Computed values

Crystal	Space group	Theory	Average volume per atom [A^3/atom]	observed
TaVNi6	Cmmm	HSE06	11	-
MgZrPd2	Fm-3m	rSCAN	17	-
Ca3S2BrCl	Cm	PBEsol	27	-
PbCdSn2Sb4	I-4	SCAN+rVV10	37	-
PdIn	R-3m	OFR2	17	-
titanium(III) nitride	-	r²SCAN	10	volume 9.51 Å³/atom (diffraction)
TaInF6	Fm-3m	PBEsol	25	-
HfGeP	P4/nmm	HSE06	17	-